Computed values

LuMgCo2 [Pmma], double counting: fixed, bands: pbesol, kelvin: 600 | PBEsol+DMFT at 600 K with a fixed double counting | magnetic-ion contribution to the states at the poorer edge of the DMFT gap (0 if there is no gap or a wide band sets it) 0.00 %
VSCl [Cc, no. 9] | r²SCAN+rVV10 | G-modulus 21 GPa | E 53 GPa
Bi2IrVTe6 [I4/mmm, no. 139] | r²SCAN+rVV10 | largest atom-resolved magnetic moment 2.00 μ_B | magnetic polarization J 0.00 T | absolute value of the spin polarization at EF 0.00 % | FM stabilisation energy against the most favourable competing order -42 meV per magnetic atom
Ca3Cu8O11 [Ama2, no. 40] | r²SCAN+U+rVV10 | ρ_calc 5.31 g/cm^3 | energy relative to competing phases 76 meV/atom
RhZrTe4 [C2/m, no. 12] | r²SCAN+rVV10 | formation energy -0.74 eV/atom
PdSb2O6 [P-31m] | hybrid DFT (HSE06) | computed minimum direct band gap 3.18 eV
VSi6C6HS2 [P3m1, no. 156] | DFT (r2SCAN) | net magnetization 0.00 μB/atom
Ge2B2O7 [P-1, no. 2] | DFT (r2SCAN) | computed minimum direct band gap 4.25 eV
V2CoH6 [I4/mmm, no. 139] | DFT (r2SCAN) | G-modulus 56 GPa | E 147 GPa
MgCoPt2 [P4/mmm, no. 123], double counting: fixed, bands: r2scan, kelvin: 600 | r²SCAN+DMFT at 600 K with a fixed double counting | magnetic-ion contribution to the states at the poorer edge of the DMFT gap (0 if there is no gap or a wide band sets it) 0.00 %
ZrTiVMn3 (110) [P4mm, no. 99] | DFT (r2SCAN) | E_vac − EF 4.17 eV
MnCoAs [Pnma, no. 62] | DFT (r2SCAN) | G-modulus 67 GPa | E 161 GPa
Cu3VO5 [P4/nmm, no. 129] | r²SCAN+U | largest atom-resolved magnetic moment 0.44 μ_B | magnetic polarization J 0.02 T | absolute value of the spin polarization at EF 73 % | FM stabilisation energy against the most favourable competing order -47 meV per magnetic atom
GaSnO3(NO) [Pc, no. 7] | r²SCAN+rVV10 | ρ_calc 5.14 g/cm^3 | energy relative to competing phases 482 meV/atom | E_coh 4.39 eV/atom
Cr2IrSe5 [Pnma, no. 62] | r²SCAN+rVV10 | ρ_calc 7.31 g/cm^3 | energy relative to competing phases 60 meV/atom | E_coh 4.19 eV/atom | density of states at the Fermi energy 0.28 per eV per atom
Nb2VO5 [Pca21] | r²SCAN+U | ρ_calc 5.72 g/cm^3 | energy relative to competing phases -9 meV/atom
CaScAlSiO6 [P21/c, no. 14] | DFT (r2SCAN) | formation energy -3.45 eV/atom
Mn3FeGe3 [Cmc21] | DFT (r2SCAN) | net magnetization 1.63 μB/atom
zincblende GaN | DFT (r2SCAN) | formation energy -0.65 eV/atom [measured: GaN (P63mc): formation enthalpy = -130 kJ/mol (a quantity whose measured values have been debated)]
NbVSe6 [Pm, no. 6] | r²SCAN+rVV10 | formation energy -0.69 eV/atom
Sr3Sc3Sb4 [Cm] | DFT (r2SCAN) | average volume per atom 31.8 Å³/atom
MgBeAl4Si2N8 (010) [P1, no. 1] | DFT (r2SCAN) | specific surface energy 1.89 J m-2
Ti4Fe3Ir2Sb3 [R3m, no. 160] | DFT (r2SCAN) (remark: the magnetic order is undecided) | net magnetization 0.27 μB/atom
Au2O3 [P21/m, no. 11], non-spin-polarized | DFT (r2SCAN) | formation energy -0.10 eV/atom [measured: Au2O3 (Fdd2): formation enthalpy = -13 kJ/mol (powder, differential scanning calorimetry of thermal decomposition)]